Calculated properties

* rhombohedral GaCuO2 (space group R3m, rhombohedral), ε_biax = +2.4% in the (10-10) plane: PBE+D3(BJ) near-Fermi-level density of states (DOS, window half-width ≈ 0.2 eV) 0.338 states/eV per atom, mean magnitude of the group velocity on the Fermi surface 1.733 10⁵ m/s
* orthorhombic AlZrB4 (space group Pmmm, orthorhombic), ε_biax = +1% in the (001) plane: DFT (PBE) length of lattice vector a 3.143 angstrom, lattice constant b 3.458 angstrom, c-axis length 5.299 angstrom, crystal density 4.655 g/cm^3, mean NN distance 1.995 angstrom, shortest Zr nearest-neighbour distance 2.488 angstrom
* tetragonal WGeSi (space group I4mm, tetragonal), +1.5% (001) biaxial strain, out-of-plane dimension fixed: SevenNet-l3i5 (machine-learned potential) lowest optical phonon frequency at Γ (imaginary shown as negative) 142.3 1/cm
* cubic perovskite RuBaO3, at p = 4 GPa: DFT-LDA volume per atom 12.1 Å³ per atom [experimental value: RuBaO3 (R-3m) at ambient pressure: volume = 13.78 Å³/atom (diffraction)]
* MgZn3O4 (space group P3m1), +2.4% biaxial strain in the (0001) plane: DFT (PBE) lowest optical phonon frequency at Γ (imaginary shown as negative) 77.46 1/cm
* orthorhombic AlGaNi8Y2 (space group Cmmm, orthorhombic), ε_biax = -0.5% in the (010) plane: DFT-LDA near-Fermi-level density of states (DOS, window half-width ≈ 0.4 eV) 0.654 states/eV per atom
* SnGe (space group Pmna), +0.5% biaxial strain in the (001) plane: r2SCAN meta-GGA near-Fermi-level density of states (DOS, window half-width ≈ 0.2 eV) 0.068 states/eV per atom, ΔE vs. the undeformed cell 0.304 meV atom⁻¹, average in-plane stress (σ_xx + σ_yy)/2 (tensile > 0) 0.448 GPa
* monoclinic NbTa3O10 (space group Pm, monoclinic), ε_biax = -3.6% in the (001) plane: DFT (PBEsol) hole effective mass (harmonic mean over directions) 1.804 m₀, ΔE vs. the undeformed cell 24.40 meV atom⁻¹, average in-plane stress (σ_xx + σ_yy)/2 (tensile > 0) -5.345 GPa
* beta-Si3N4, ε_biax = -1.2% in the (0001) plane: r2SCAN meta-GGA mean electronic dielectric constant ε_∞ 4.002 [experimental value: unstrained Si3N4 (P63/m): electronic permittivity = 4]
* InGaAl2O6 (space group R3): SevenNet-l3i5 (machine-learned potential) G_VRH 91.45 GPa, VRH Young's modulus 237.0 GPa, C11 355.8 GPa, C12 149.6 GPa, C13 106.2 GPa, C33 316.6 GPa
* orthorhombic Sn2Co2Rh3P (space group Pbam, orthorhombic): DFT (PBE) enthalpy of formation -0.28 eV/atom
* trigonal Mo3TiN4 (space group P-3m1, trigonal): MACE-MPA-0 (machine-learned potential) G_VRH 180.9 GPa, VRH Young's modulus 470.7 GPa, C11 618.9 GPa, C12 270.3 GPa, C13 249.3 GPa, C33 795.4 GPa
* layered NiLiO2 (space group R-3m, rhombohedral), ε_biax = +1.5% in the (0001) plane: DFT (PBE) (remark: doubtful: the average over energy may be far from the value at the Fermi level itself, and can even change the other way) near-Fermi-level density of states (DOS, window half-width ≈ 0.2 eV) 0.606 states/eV per atom
* WS2, sheet: WC (remark: without LO-TO splitting) maximum zone-center phonon frequency (no LO-TO splitting) 436 1/cm
* monoclinic TaScCl8 (space group P2, monoclinic), ε_biax = -1% in the (001) plane: HSE06 hybrid DFT (remark: doubtful: it includes the strain energy of another functional's geometry) ΔE vs. the undeformed cell 3.623 meV atom⁻¹
* rhombohedral Mn2Rh3NaO8 (space group R3m, rhombohedral): PBE+U length of lattice vector a 6.251 angstrom, c-axis length 14.84 angstrom
* Sc4IrCuZn2 (space group R-3m), on the lattice of Lu4IrCuZn2: r2SCAN meta-GGA near-Fermi-level density of states (DOS, window half-width ≈ 0.2 eV) 0.531 states/eV per atom
* cubic CoRh (space group Fd-3m, cubic): rSCAN (remark: doubtful: it includes the strain energy of another functional's geometry) enthalpy of formation 0.04 eV/atom
* La5Os3FeO16 (space group P-1): PBE+U largest atomic spin magnetic moment 3.710 μ_B
* CdZnIn4O8 (space group F-43m): SevenNet-0 (machine-learned potential) K_0 131 GPa
* ReW2S3Se3, 2D slab: DFT (PBE) largest atomic spin magnetic moment 0.484 μ_B
* NaCl-type SnSb: DFT (PBEsol) length of lattice vector a 6.077 angstrom, crystal density 7.118 g/cm^3, mean NN distance 3.038 angstrom [experimental value: a = 6.13 Å (NaCl type), density = 6.94 g/cm³ (B1)]
* C, 2D slab, uniaxial strain of +1.5% parallel to the shortest primitive vector: LCBOP (force field) (remark: without LO-TO splitting) maximum zone-center phonon frequency (no LO-TO splitting) 1522 1/cm
* In2SSe2 (space group P3m1), at 3 GPa: PBE+D3(BJ) length of lattice vector a 3.863 angstrom, c-axis length 8.876 angstrom, crystal density 6.073 g/cm^3, mean NN distance 2.639 angstrom
* GeSb2S4, 2D slab, at the lattice parameters of GeSb2Se4: rev-vdW-DF2 mean NN distance 2.689 angstrom, height difference Δz between the highest and lowest atoms 9.655 angstrom, average distance from the S site to its first coordination shell 2.757 angstrom
* cubic PbTiO3 (space group Pm-3m): GLLB-SC theoretical lowest direct bandgap 3.034 eV
* monoclinic NbHf2TiO8 (space group P2, monoclinic), uniaxial [010] strain of +1.5%: HSE06 hybrid DFT largest atomic spin magnetic moment 0.779 μ_B
* CuPt-ordered GaInSb2, ε_biax = -2% in the (0001) plane: DFT (PBEsol) volume per atom 30.7 Å³ per atom
* orthorhombic Hf3GeO8 (space group Cmmm, orthorhombic), at p = 6 GPa: DFT (PBEsol) (remark: doubtful) hole effective mass (harmonic mean over directions) 0.852 m₀
* monoclinic NiCo2FeB4 (space group Pm, monoclinic), ε_biax = +2% in the (010) plane: DFT-LDA length of lattice vector a 3.947 angstrom, lattice constant b 2.969 angstrom, c-axis length 5.158 angstrom, crystal density 7.575 g/cm^3, mean NN distance 1.938 angstrom, shortest Co nearest-neighbour distance 2.051 angstrom
* L12 Ni3Fe (space group Pm-3m), +2.4% biaxial strain in the (110) plane: DFT (PBEsol) crystal density 8.793 g/cm^3, mean NN distance 2.430 angstrom, shortest Fe nearest-neighbour distance 2.430 angstrom, longest Fe–X distance (X = first-shell neighbor) 2.525 angstrom, strain component in the direction normal to (110) -1.449 %
* monoclinic InScSi2O7 (space group C2, monoclinic): DFT (PBEsol) hole effective mass (harmonic mean over directions) 2.252 m₀